## Ti2Os3As (P-3m1, trigonal)
DFT (r2SCAN) results
volume: 14.4 Å3/atom

## Mg5Bi2Te2 (P-3m1, trigonal)
r2SCAN+rVV10 results
total magnetic moment per atom: 0.00 Bohr magnetons per atom

## monoclinic yttrium niobate
hybrid DFT (HSE06) results
theoretical direct gap E_g^dir: 5.45 eV
theoretical electronic band gap E_g with SOC included: 5.28 eV
density ρ: 5.56 g/cc
E_compound − E_competing phases: -99 meV atom⁻¹
expt.: optical gap 4.4 eV (at an unstated temperature, from Tauc plots of transmittance, on a single crystal), band gap 4.4 eV (transmittance), density 5.52 g/cm³

## Zn2Si3O8 (P4332, cubic), lanthanum at the zinc position
the study of a defect in DD-RSH-CAM (on r2SCAN's structures) results
DD-RSH-CAM donor ionization energy: 0.73 eV
DD-RSH-CAM energy separation between the deepest defect level and the nearer of the VBM and CBM: 0.73 eV

## Rb2Zn2ThSeS4 (Cmc21, orthorhombic)
DFT (r2SCAN) results
minimum swap energy ΔE_swap over pairs of unlike atoms: 1.72 eV

## Zn5InTe6 (R3m, rhombohedral)
DFT (r2SCAN) results
formation energy per atom: -0.50 eV atom⁻¹

## pyrochlore Tl2Ge2O7, (1 1 1) facet
DFT (r2SCAN) results
remark: may be polar
surface energy per unit area: 1.22 J m⁻²

## PbIF (P4/nmm)
vdW-DF3-opt2 results
density ρ: 7.40 g/cc
E_compound − E_competing phases: -17 meV atom⁻¹

## Cu2P (Fm-3m), (110) surface
DFT (r2SCAN) results
electron work function: 4.66 eV

## LiAcMg7Zn15N16 (P3m1)
r2SCANh results
total magnetic moment per atom: 0.00 Bohr magnetons per atom

## (CH4)(S8) (P4/n, tetragonal)
hybrid DFT (HSE06) results
theoretical VBM–CBM gap: 3.33 eV

## Ba2BeSiO2N2 (Cmc21, orthorhombic)
r2SCAN+rVV10 results
density ρ: 5.42 g/cc
E_compound − E_competing phases: 97 meV atom⁻¹
atomization energy per atom: 5.67 eV atom⁻¹

## NaSrPaZrO6 (P-1)
DFT (r2SCAN) results
total magnetic moment per atom: 0.00 Bohr magnetons per atom

## MgTi3C2N2 (P4/mmm, tetragonal)
DFT (r2SCAN) results
total magnetic moment per atom: 0.00 Bohr magnetons per atom

## Ga4Sb3Se4 (P312, trigonal)
hybrid DFT (HSE06) results
theoretical direct gap E_g^dir: 1.01 eV
theoretical electronic band gap E_g with SOC included: 0.87 eV

## rhombohedral LAO (R-3c, rhombohedral), slab: large
RPBE results
RPBE-calculated adsorption energy E_ads for OH: 0.94 eV